Calculated properties

r2SCAN meta-GGA predicts that titanium tantalum niobium nitride (TiTa2NbN4) in R3m (pressure: 4 GPa) has a N(E) within ~0.2 eV of EF of 0.412 states/eV per atom.
rigid-ion Morse (force field) predicts that ordered Mg0.75Zn0.25O in Cmmm (-0.8% [010] uniaxial strain) has a ΔE vs. the undeformed cell of 0.473 meV/atom and a longitudinal stress in uniaxial tension (+) or compression (−) of -2.044 GPa.
DFT (PBEsol) predicts that Cu2ZnSnSTe3 in P1 (-2.4% [001] uniaxial strain) has a ΔE vs. the undeformed cell of 3.125 meV/atom and a longitudinal stress in uniaxial tension (+) or compression (−) of -1.572 GPa.
DFT (PBEsol) predicts that TaVSe5 in I4mm (at 6 GPa) has a N(E) within ~0.2 eV of EF of 0.584 states/eV per atom and a largest local spin magnetic moment μ_spin of 0.000 Bohr magnetons.
EAM (force field) gives intermetallic Co4Cu3Al7 in P3m1 (+1.6% strain along [11-20], no Poisson relaxation) (remark: doubtful: it relaxed to a cell whose proportions differ from the given one's by over 8%) a ΔE vs. the undeformed cell of 1.451 meV/atom and a longitudinal stress in uniaxial tension (+) or compression (−) of 2.078 GPa.
HSE06@PBE predicts that SrBiO2I in Cmcm has a calculated lowest direct band-gap energy E_dir of 4.244 eV.
DFT (PBEsol) gives intermetallic Ag6ZnTl in P4/mmm (remark: doubtful: the k-mesh, or the interpolation on it, may be too coarse) a N(E) within ~0.2 eV of EF of 0.296 states/eV per atom.
MACE-MPA-0 (machine-learned potential) gives intermetallic AgCu4NiSn2 in Amm2 (+0.5% biaxial strain parallel to (100)) a ΔE vs. the undeformed cell of 0.284 meV/atom and a ⟨σ∥⟩ (tension positive) of 0.594 GPa.
DFT-LDA gives Mg2SiO4 (magnesium orthosilicate) in P-3m1 (+1% [0001] uniaxial strain) a harmonic mean of the directional hole effective masses of 3.365 mₑ, a ΔE vs. the undeformed cell of 0.959 meV/atom and a longitudinal stress in uniaxial tension (+) or compression (−) of 3.306 GPa.
GW (G0W0 from PBE) predicts that layered lithium niobite (+1% biaxial strain in (11-20), no Poisson relaxation) has a calculated E_gap of 2.35 eV.
DFT (PBE) gives Zr10CrSb5 in I422 a calculated E_gap of 0.00 eV.
DFT (PBEsol) predicts that smithsonite (zinc carbonate) (pressure: 15 GPa) has an a of 4.580 Å, a lattice constant c of 14.03 Å, a density of 4.900 g cm⁻³, an average nearest-neighbor distance ⟨dNN⟩ of 1.433 Å, a min. Zn–1NN distance of 2.032 Å and a maximum first-shell Zn–neighbour separation r_max of 2.032 Å. Experimentally, ZnCO3 (R-3c) at ambient pressure has a density of 4.4 g/cm³ (298 K). Experimentally, ZnCO3 (smithsonite, R-3c) at ambient pressure has a = 4.653, c = 15.026 Å.
PET-OMat-S (machine-learned potential) predicts that hcp silver (+1.5% biaxial strain parallel to (0001)) has a ΔE vs. the undeformed cell of 3.332 meV/atom and a ⟨σ∥⟩ (tension positive) of 1.872 GPa.
r2SCAN meta-GGA predicts that sodium chromium selenide (NaCrSe2) in R-3m (remark: without LO-TO splitting) has a top zone-centre optical mode of 278 1/cm.
DFT (PBE) predicts that copper thallium indium selenide (Cu2TlInSe4) in I-4 has an a of 5.910 Å, a lattice constant c of 11.93 Å, a density of 6.075 g cm⁻³, an average nearest-neighbor distance ⟨dNN⟩ of 2.508 Å, a min. Cu–1NN distance of 2.442 Å and a maximum first-shell Cu–neighbour separation r_max of 2.449 Å.
vdW-DF2 predicts that AlScN2 in P3m1 (remark: doubtful: it includes the strain energy of another functional's geometry) has a ΔEf of -1.74 eV/atom.
DFT (PBEsol) gives titanium aluminum selenide (Ti2AlSe4) in Fd-3m (pressure: 9 GPa) (remark: doubtful) a largest local spin magnetic moment μ_spin of 0.186 Bohr magnetons.
DFT (PBEsol) gives α-silicon nitride (-1.5% biaxial strain parallel to (0001)) a volume per atom of 10.3 Å3/atom. Measurements on unstrained Si3N4 (P31c) find a volume of 10.49 Å³/atom (diffraction).
DFT-LDA predicts that intermetallic PdNi in P-6m2 (+1.5% biaxial strain parallel to (10-10)) has a calculated E_gap of 0.00 eV.
DFT (PBEsol) predicts that elpasolite Rb2KCrF6 has a largest local spin magnetic moment μ_spin of 2.695 Bohr magnetons.
CHGNet 0.3.0 (machine-learned potential) predicts that Li2SbNbO6 in R-3 (remark: without LO-TO splitting) has a top zone-centre optical mode of 808 1/cm.
r2SCAN+D3(BJ) predicts that ZrPtAs2Cl2 in P2/m (pressure: 1.5 GPa) has a volume per atom of 21.2 Å3/atom.
DFT (PBE) gives lead tin zirconium oxide (Pb2SnZrO6) in P4/mmm (remark: doubtful) a harmonic mean of the directional hole effective masses of 0.480 mₑ.
DFT (PBEsol) predicts that GeSi7C8 in P3m1 has a ΔEf of -0.19 eV/atom.
PBE0@PBE predicts that Al5C3N in P63/mmc (-1% uniaxial strain along [0001]) has a calculated lowest direct band-gap energy E_dir of 3.799 eV.
DFT-LDA predicts that ZnV2O6 (zinc metavanadate) in C2 (pressure: 10 GPa) has a volume per atom of 9.7 Å3/atom. Measurements on ZnV2O6 (C2) at ambient pressure find a volume of 11.07 Å³/atom (diffraction).
DFT (PBE) gives vanadium molybdenum cobalt silicide (VMoCo2Si2) in P-4m2 (pressure: 3 GPa) an a of 3.857 Å, a lattice constant c of 5.461 Å, a density of 6.561 g cm⁻³, an average nearest-neighbor distance ⟨dNN⟩ of 2.359 Å, a min. V–1NN distance of 2.351 Å and a maximum first-shell V–neighbour separation r_max of 2.351 Å.
PBEsol+D3 gives In3Al3P4As2 in Cm (+1.6% biaxial strain in (010), no Poisson relaxation) a conduction-band effective mass of 0.10 mₑ.
DFT (PBE) gives K (potassium) in Fm-3m a volume per atom of 63.2 Å3/atom. Experiment gives K (Im-3m) a volume of 71.77 Å³/atom (66 K, diffraction).
PW91 predicts that InCu3O2 in R-3m has a N(E) within ~0.2 eV of EF of 0.049 states/eV per atom.
DFT-LDA gives intermetallic Au4InBi in R3 (+1.5% [0001] uniaxial strain) a ΔE vs. the undeformed cell of 1.121 meV/atom and a longitudinal stress in uniaxial tension (+) or compression (−) of 1.191 GPa.
DFT (PBEsol) predicts that BaSrFeBiO6 in F-43m (pressure: 6 GPa) (remark: not the ground state) has a largest local spin magnetic moment μ_spin of 2.255 Bohr magnetons.